Crystal, Space group, Case, Functional, Remark, Result, experiment
MgPb₄S₄Se, C2/m, -, r2SCAN, -, ΔE_f -0.8 eV/atom, -
Br₄Cs₃Fr, Cmmm, -, HSE06, -, "theoretical direct gap E_g,dir 5.333 eV", -
rhombohedral Al4C3, R-3m, -1.5% biaxial strain in the (11-20) plane, SCAN+rVV10, -, strain energy E_s 6.231 meV per atom; average in-plane stress (tensile positive) -6.061 GPa, -
AlO₄W, C2/m, (010) plane strained biaxially by -1%, HSE06, -, "theoretical direct gap E_g,dir 2.395 eV; strain energy E_s 3.331 meV per atom; average in-plane stress (tensile positive) -5.457 GPa", -
RbKCaSnO4, P2/m, -, PBEsol, -, V/N 15 Å³/atom, -
Al₂BaCaIn₂Te₈, P422, (001) plane strained biaxially by -3%, r2SCAN, -, cell length a 8.197 Å; c lattice constant 7.134 Å; calculated density 5.134 g/cm^3; mean NN distance 2.783 Å; shortest In nearest-neighbour distance 2.808 Å; maximum distance from In to its first-shell neighbors 2.808 Å, -
Hg₄SSeTe₂, R3m, -, PBEsol, -, lowest zone-center optical phonon frequency (negative if imaginary) 16.61 cm-1, -
CsF₆I, R-3, -, PBEsol, -, m_e* 2.51 m_e, -
chalcopyrite CdP₂Si, -, -, DD-PBE0, -, theoretical E_gap 1.9 eV, "band gap 2.2 eV (chalcopyrite, 0 K)"
K3TeF, Pm-3m, -, LDA, -, V/N 27 Å³/atom, -
AlInPSb, R3m, -, LAK, -, DOS within ~0.2 eV of E_F 0.025 states/eV per atom, -
SrPbO2, P4mm, -, r²SCAN+rVV10, -, ω_max(Γ) of the simulation cell 428.9 cm-1, -
W4Se5STe2, Cm, -, SCAN, doubtful: it includes the strain energy of another functional's geometry, formation energy referenced to the Imm2 phases of W₂S₃Te and W₂Se₃Te 4.515 meV per atom, -
Nb2VAu2, Fmmm, -, MGGAC, -, DOS within ~0.4 eV of E_F 0.691 states/eV per atom, -
CF5NS2, P-1, at 4 GPa, r²SCAN+D3(BJ), -, cell length a 4.507 Å; b lattice parameter 6.820 Å; c lattice constant 7.198 Å; calculated density 2.799 g/cm^3; mean NN distance 1.497 Å; shortest N nearest-neighbour distance 1.217 Å, "CF5NS2 (P-1): a = 4.851, b = 7.407, c = 7.946 Å (single crystal, low-temperature single-crystal X-ray diffraction, on the paper's own axes)"
In₃Te₄, R-3m, "biaxially strained by +1% in the (0001) plane, cell otherwise fixed", r²SCAN+D3(BJ), -, DOS within ~0.2 eV of E_F 0.204 states/eV per atom; strain energy E_s 1.977 meV per atom; average in-plane stress (tensile positive) 0.956 GPa, -
BaCu₂Pt₂, I4/mmm, -, PBEsol, without LO-TO splitting, highest-frequency Γ mode without LO–TO splitting 175 cm-1, -
Ge₂NP₃, P2₁, -, SCAN+rVV10, doubtful: it includes the strain energy of another functional's geometry, formation energy referenced to the Pa-3 phases of GeN₂ and GeP₂ 81.42 meV per atom, -
Cl₄KPdRb, Pmmm, -, vdW-DF2, -, m_e* 1.06 m_e, -
InO₄V, Cmcm, [100] axis strained uniaxially by -0.8%, LDA, -, theoretical E_gap 3.1 eV, -
CaRhSn3, I4mm, -, rSCAN, -, theoretical E_gap 0.0 eV, -
Br₆CaLi₂Pb, R3, -, PBEsol, -, ⟨ε_∞⟩ 4.029; mean long-wavelength refractive index 2.007; extraordinary minus ordinary refractive index -0.028, -
MgYPdAg, F-43m, -, PBEsol, -, V/N 19 Å³/atom, -
Ge5C, P-6m2, -, HISS, -, V/N 19 Å³/atom, -